NiPt (P3m1), ferromagnetically ordered by GGA-PBE → lattice constant a 2.707 Å, lattice constant c 12.85 Å, density 15.50 g/cm³, mean distance to the nearest neighbour 2.572 Å
ordered Hf0.5Ti0.5TaN2 (P2/m) by GGA-PBE → density of states within about 0.2 eV of the Fermi level 0.386 states/eV per atom
ordered W0.25Mo0.75S1.5Te0.5 (Imm2), (010) in-plane biaxial strain of -3% by r²SCAN+rVV10 (remark: doubtful: the gap is so narrow that the bands may be inverted) → electron effective mass 0.47 electron masses
LiCoOSe (R3m), at 3 GPa by PBE+U (remark: doubtful) → hole mass (harmonic mean over directions) 2.650 m_e
Hf3Ti2CN4 (R3m) by GGA-PBE → volume 11.1 Å³ per atom
HfZrS2Se2, sheet, -1.5% biaxial strain in its plane by GGA-PBEsol → electron affinity 5.31 eV
BaAl2ZrO6 (P4/mmm) by GGA-PBE → electron effective mass 0.63 electron masses
Ta2O5 (Cm), +1.5% shear strain between [010] and [001] by HSE06@PBE → computed smallest direct gap 5.069 eV; vs experiment: unstrained Ta2O5 (Amm2): band gap = 4.0 eV (powder, diffuse reflectance)